DFT results

(110)-oriented InGaAlP3 surface (space group Cmc21, No. 36), thickness t = 3.9 Å / HSE06 / calculated band gap: 3.03 eV
MgCd3Zn2S6, (10-10) film, ~12 Å thick ({11-20} of the parent hexagonal lattice), outermost S replaced by Te / TM / calculated band gap: 2.29 eV
In2AlAsSb2 (space group P1, No. 1) / MS2 / calculated band gap: 0.44 eV
Zr2TiPd4Sb4 (space group I-42m, No. 121) / TASK / calculated band gap: 0.86 eV
KNa3H4S4 (space group P1, No. 1) / DD-r2SCANH / calculated band gap: 6.01 eV
(11-20)-oriented TiCoAl2 surface (space group R3m, No. 160), thickness t = 5.7 Å / r²SCAN / calculated band gap: 0.00 eV
(010)-oriented Si surface (space group P21/m, No. 11), slab thickness 3.8 Å, H-passivated / r2SCAN+rVV10 / calculated band gap: 3.22 eV; vs measured: bulk Si (diamond-type): band gap 1.1 eV (indirect)
Co3Ga2Al2 (space group R-3m, No. 166) / PBEsol / calculated band gap: 0.00 eV
CdI2-type HfSe2 / r2SCAN+D3(BJ) / calculated band gap: 0.82 eV; vs measured: band gap 1.1 eV
(100)-oriented ordered GaP0.2As0.8 surface (space group Imm2, No. 44), thickness t = 6.0 Å / HSE06@PBE / calculated band gap: 0.88 eV; vs measured: bulk GaP0.2As0.8 (alloy, F-43m): band gap 1.65 eV (300 K, direct, electroreflectance)
SrAgSbSe3 (space group P21/m, No. 11) / HSE06 / calculated band gap: 1.18 eV
(010)-oriented Y6Zn5Al surface (space group Cmmm, No. 65), thickness t = 22.5 Å / HSE06 / calculated band gap: 0.00 eV